- V3FeCo4 [I4/mmm, tetragonal], P = 2.5 GPa: DFT (PBEsol) volume 10.8 Å³ per atom
- NbAu2 [P6/mmm, hexagonal], (11-20)-plane biaxial strain: -4.5%: DFT (PBEsol) volume 15.9 Å³ per atom [expt.: unstrained NbAu2 (P6/mmm): volume 16.69 Å³/atom (diffraction)]
- CdRuNi2C [P4/mmm, tetragonal]: r2SCAN meta-GGA volume 12.0 Å³ per atom
- Y2RuZnC [P4/mmm, tetragonal], (100)-plane biaxial strain: +1%: DFT (PBEsol) volume 18.8 Å³ per atom
- Y3Ni2MnAl3 [P-62m, hexagonal], ↑↑ spin arrangement: DFT-LDA (remark: doubtful) volume 17.4 Å³ per atom
- PbGe14Si [P3m1, trigonal], P = 2 GPa: GFN1-xTB (tight binding) volume 24.4 Å³ per atom
- MnFe2Si [P4/mmm]: PET-OMat-S (machine-learned potential) volume 10.8 Å³ per atom [expt.: MnFe2Si (Fm-3m): volume 10.92 Å³/atom (diffraction)]
- InAl3SbAs3 [P3m1], +1% biaxial strain in the (0001) plane: HSE06 hybrid DFT volume 26.1 Å³ per atom